First-principles data

Ba3GaZn3 (P-1, No. 2), barium-site strontium (7-fold site), 1-in-12 replacement | PET-OMAD-S (machine-learned potential) | substitution energy -0.04 eV
Cs2PbTe2 (C2/c, No. 15) | HSE06 | computed widest gap near the Fermi level 2.100 eV | computed gap between filled and empty levels 2.100 eV
Ga2In3P4Sb(11-20) surface (R3m, No. 160), 8.2 Å thin film | LDA | ionization energy 5.25 eV
MgTa2O6 (P42/mnm), P substituting for O (site 2 of 2), 1 in 24 | HSE06 | computed widest gap near the Fermi level 1.936 eV | computed gap between filled and empty levels 1.936 eV | net spin moment of the cell 1 μB | largest spin moment on one atom 0.469 μB; vs experiment: MgTa2O6 (P42/mnm): optical gap 4.28 eV (at an unstated temperature, from the absorption edge in transmission, on a single crystal)